Calculated properties

Formula & Symmetry & System & experimental value & Functional & Remark & ω_max(Γ) [cm⁻¹] \\
\hline
Li2Ca2SbAs & Pmm2 & - & - & PET-MAD-S 1.6 (machine-learned potential) & without LO-TO splitting & 432 \\
HfSiC2 & P3m1 & - & - & PET-OMat-S (machine-learned potential) & without LO-TO splitting & 842 \\
ordered InTe0.5Se0.25S0.25 & P3m1, trigonal & - & - & LDA & without LO-TO splitting & 242 \\
Cd4 S3 Se3 Zn2 & P3m1, trigonal & - & - & Stillinger-Weber (force field) & without LO-TO splitting & 421 \\
wurtzite AlN & P63mc, hexagonal & on the lattice of GaN & AlN (F-43m): highest zone-centre phonon 646 cm⁻¹ (film, infrared spectroscopic ellipsometry) & PBE & without LO-TO splitting & 632 \\
Hf5CN4 & C2/m & - & - & PET-MAD-S 1.6 (machine-learned potential) & without LO-TO splitting & 609 \\
Cs4 P2 S5 & Cm, monoclinic & - & - & PET-OMat-S (machine-learned potential) & without LO-TO splitting & 469 \\
MoTe2 & - & sheet & - & LDA & without LO-TO splitting & 295 \\
CaMgFeH6 & F-43m & +1.5% biaxial strain in the (110) plane & - & SevenNet-0 (machine-learned potential) & without LO-TO splitting & 2010 \\
tetragonal PbTiO3 & - & +1.6% uniaxial strain along [110] & unstrained PbTiO3 (tetragonal, P4mm): highest zone-centre phonon 794 cm⁻¹ (single crystal, A1(LO3) mode, Raman) & PBEsol & without LO-TO splitting & 628 \\
Al1 Au1 S1 Te1 & R3m, rhombohedral & - & - & PET-OMAD-S (machine-learned potential) & without LO-TO splitting & 485 \\
Fe2 Ni3 & R-3m, rhombohedral & - & - & EAM (force field) & without LO-TO splitting & 399 \\
B1 VC & - & - & - & revPBE & without LO-TO splitting & 530 \\
LaLuSc2O6 & P4/mmm & - & - & MACE-MPA-0 (machine-learned potential) & without LO-TO splitting & 812 \\
Ba2 La1 Nb1 O6 & C2/m, monoclinic & -3.6% biaxial strain in the (001) plane, other dimensions held & - & PBEsol & without LO-TO splitting & 809 \\
ordered NiS0.5Se0.5 & P-6m2, hexagonal & at 4.5 GPa & - & PBE & without LO-TO splitting & 241 \\
ordered GaTe0.25Se0.5S0.25 & P3m1, trigonal & -4.5% biaxial strain in the (0001) plane, other dimensions held & - & PBE+D3(BJ) & without LO-TO splitting & 350 \\
GeSi7 & Pmm2 & at 2 GPa & - & GFN1-xTB (tight binding) & without LO-TO splitting & 460 \\
Cd2 S2 Se1 Zn1 & P3m1, trigonal & +3.6% uniaxial strain along [11-20] & - & PBE & without LO-TO splitting & 300 \\
Hf1 S1 Se1 & - & two-dimensional structure, +1.5% biaxial strain in its plane & - & LDA & without LO-TO splitting & 304 \\
perovskite CsCaCl3 & - & -1.5% biaxial strain in the (110) plane & - & PBE & without LO-TO splitting & 264 \\
PtCuAl3 & P3m1 & - & - & EAM (force field) & doubtful: it relaxed to a cell whose proportions differ from the given one's by over 8%; without LO-TO splitting & 332 \\
cubic perovskite CsMgF3 & - & - & - & LDA & without LO-TO splitting & 344 \\
MgSe2 & I4/mmm & - & - & PBE+D3(BJ) & without LO-TO splitting & 210 \\